Simulation summary

| Crystal | Space group | System | experiment | Method | Remark | Result |
|---|---|---|---|---|---|---|
| trigonal MnLi2F6 | P-3m1, trigonal | - | - | r²SCAN+U and HSE06 | - | static dielectric constant 7 |
| tetragonal InAuSe2 | P42/m, tetragonal | 300 K | - | r²SCAN+rVV10 | - | median phonon mean free path for heat conduction 9.9 nm; v_median of heat-carrying phonons 1.4 km s⁻¹; median relaxation time of heat-carrying phonons 8.0 ps |
| monoclinic C2H9Ag2N2S3Sb | Pc, monoclinic | - | - | r²SCAN and r²SCAN+rVV10 | - | largest electro-optic tensor element rij 3.56 pm/V; max. electro-optic FOM (n³r) 40.5 pm/V; maximum n³r/ε with ε along the applied field 4.42 pm/V |
| orthorhombic Ga3Hf2 | Fdd2, orthorhombic | - | volume 17.53 Å³/atom (diffraction) | r²SCAN | - | V/N 17 A^3/atom |
| tetragonal Al4RhLaSi2 | P4/mmm, tetragonal | - | - | r²SCAN | - | resistivity at room temperature with current parallel to a 30 micro-ohm cm; resistivity parallel to c at room temperature 47 micro-ohm cm |
| SrCa2V2O8 | R-3m | - | - | r²SCAN | has imaginary modes; without LO-TO splitting | highest-frequency Γ mode without LO–TO splitting 894 cm⁻¹ |
| cubic InAuLi2 | F-43m, cubic | - | - | r²SCAN+SOC | The undoped crystal's own electrons and holes change the coefficient by 10 μV/K or more up to 10²⁰ per cm³ at 300 K, up to 10²¹ at 600 K and up to 10²¹ at 900 K, and the second set's often at heavier doping and lower temperature too. Those values, of which some even have their sign reversed, hang on the overlap, and on giving electrons and holes the same relaxation time. r2SCAN can close a real gap. HSE06 gives these bands no gap | Seebeck coefficient S of the undoped material at room temperature 0 uV/K; Seebeck coefficient S of the undoped material at 600 K -1 uV/K; Seebeck coefficient S of the undoped material at 900 K -1 uV/K |
| AgIn5Se8 | P-42m | - | - | r²SCAN+SOC | The undoped crystal's own electrons and holes change the coefficient by 10 μV/K or more up to 10¹⁸ per cm³ at 600 K and up to 10¹⁹ at 900 K, and the second set's often at heavier doping and lower temperature too. Those values, of which some even have their sign reversed, hang on the gap, and on giving electrons and holes the same relaxation time. r2SCAN usually makes a gap too narrow. HSE06 gives these bands a gap of 1.19 eV | intrinsic a-axis conductivity per unit relaxation time (σa/τ) at T = 600 K 0.016 ×10¹⁸ per Ω m s; intrinsic a-axis conductivity per unit relaxation time (σa/τ) at T = 900 K 0.22 ×10¹⁸ per Ω m s; σc/τ (undoped, 600 K) 0.012 ×10¹⁸ per Ω m s; σc/τ (undoped, 900 K) 0.17 ×10¹⁸ per Ω m s |
| Ag2CdSnSe2S2 | Fmm2 | - | - | r²SCAN+SOC | The undoped crystal's own electrons and holes change the coefficient by 10 μV/K or more up to 10¹⁹ per cm³ at 600 K and up to 10²⁰ at 900 K, and the second set's often at heavier doping and lower temperature too. Those values, of which some even have their sign reversed, hang on the gap, and on giving electrons and holes the same relaxation time. r2SCAN usually makes a gap too narrow. HSE06 gives these bands a gap of 0.91 eV | Seebeck coefficient S of the undoped material at room temperature -361 uV/K; Seebeck coefficient S of the undoped material at 600 K -191 uV/K; Seebeck coefficient S of the undoped material at 900 K -131 uV/K |
| ScIn3S6 | R3 | at 600 K | - | r²SCAN | - | κ_lat 1.5 W/(m·K); phonon thermal conductivity of the isotopically pure crystal 1.5 W/(m·K); lattice thermal conductivity κL for 100 nm grains 1.1 W/(m·K); thermal diffusivity α (lattice only) 0.80 mm²/s; ρc_v 1.84 MJ/(m³ K); heat-capacity-weighted anharmonic linewidth (% of frequency) 6.5 |
| rhombohedral Rb2PbSe2O8 | R-3m, rhombohedral | - | - | r²SCAN | has imaginary modes | most negative phonon frequency -29 cm⁻¹; phonon cut-off frequency ν_max 928 cm⁻¹; highest Γ-point LO phonon wavenumber 928 cm⁻¹ |
| benitoite-type ZrBaSi3O9 | - | hole-type charge carriers | - | r²SCAN+SOC | - | S (600 K, doping 1e+18 cm⁻³) 766 uV/K; S (600 K, doping 1e+19 cm⁻³) 567 uV/K; S (600 K, doping 1e+20 cm⁻³) 369 uV/K; S (600 K, doping 1e+21 cm⁻³) 174 uV/K |